DFT results

compound, space group, case, functional, remark, cell volume per atom [Å^3/atom], experiment
NbTe4, P4/mcc, +2.25% uniaxial strain along [001], DFT (PBEsol), -, 29, unstrained NbTe4 (P4/mcc): volume 27.67 Å³/atom (diffraction)
TiAu4, Pnma, -0.75% biaxial strain in the (001) plane, HSE06 hybrid DFT, -, 17, -
K6ZnCdH10, I-42m, -, PET-OMat-S (machine-learned potential), -, 19, -
Mg3HgTeSe3, Ima2, -, mBEEF, -, 29, -
V11Cr, Cmmm, -, PET-OMat-S (machine-learned potential), -, 13, -
Hf2VS2Se4, Cm, -1% biaxial strain in the (001) plane, r2SCAN+D3(BJ), -, 22, -
Ag6Pd, R-3, -, EAM (force field), -, 17, -
Hg2Sn2AsSb3, Cm, -, DFT (PBEsol), -, 33, -
ZnSiPAs, Cc, -, PBEsol+D3(BJ), -, 19, -
C8H10ClN3O, P-1, at 0.5 GPa, BEEF-vdW, -, 11, "C8H10ClN3O (P-1) at ambient pressure: volume 10.06 Å³/atom (150 K, diffraction)"
Ta5NbS8, Pm, at 1.5 GPa, MACE-MPA-0 (machine-learned potential), -, 19, -
Se2S, P1, -, HSE06+D3, -, 33, -
W2Mo2SSe7, P3m1, +1% biaxial strain in the (0001) plane, rev-vdW-DF2, -, 21, -
CdZn7O8, P3m1, -, r2SCAN meta-GGA, -, 12, -
Ba4CaTe5, R-3m, -1.5% biaxial strain in the (0001) plane, r2SCAN meta-GGA, -, 41, -
chalcopyrite CdSnP2, -, +1.5% biaxial strain in the (001) plane, SevenNet-l3i5 (machine-learned potential), -, 27, -
Cu2HgSnS2Te2, Fmm2, -, r2SCAN+D3(BJ), -, 25, -
MgHgZn2Te4, Ama2, -, r2SCAN meta-GGA, -, 31, -
Hf4SnS4Se6, P3m1, +3% uniaxial strain along [1-100], r2SCAN+rVV10, -, 25, -
Nb7Cu, I4/mmm, -, PET-OMat-S (machine-learned potential), -, 18, -
TiNb2AlC3, R3m, -, r2SCAN meta-GGA, -, 12, -
NbMoN2, R-3m, at 3 GPa, DFT (PBEsol), -, 10, -
B11 TiAu, P4/nmm, -, TM, -, 17, TiAu (Pm-3m): volume 17.23 Å³/atom (diffraction)
NaCaIrH6, P42/mmc, -, MACE-MPA-0 (machine-learned potential), -, 11, -
B8 BeTe, -, -, HSE06 hybrid DFT, -, 19, -
Co3Ni3Ge2Si2, Cm, -, r2SCAN meta-GGA, -, 12, -
Hf3Zr2CrN6, P2/m, +2% uniaxial strain along [100], PET-OMat-S (machine-learned potential), -, 11, -
thortveitite-type Y2Si2O7, -, at 3 GPa, PET-OMat-S (machine-learned potential), -, 13, "Y2Si2O7 (C2/m) at ambient pressure: volume 12.91 Å³/atom (100 K, diffraction)"
LaCrH6, R-3m, -, MACE-MPA-0 (machine-learned potential), not the ground state, 9, -
trigonal BaSi2, P-3m1, +1.5% biaxial strain in the (11-20) plane, MS1, -, 26, unstrained BaSi2 (P-3m1): volume 25.20 Å³/atom (diffraction)
La2PbI2, R-3m, -0.5% biaxial strain in the (001) plane, r2SCAN+D3(BJ), -, 40, -
Cu6V2S4TeSe3, Cm, -0.5% biaxial strain in the (001) plane, r2SCAN meta-GGA, -, 21, -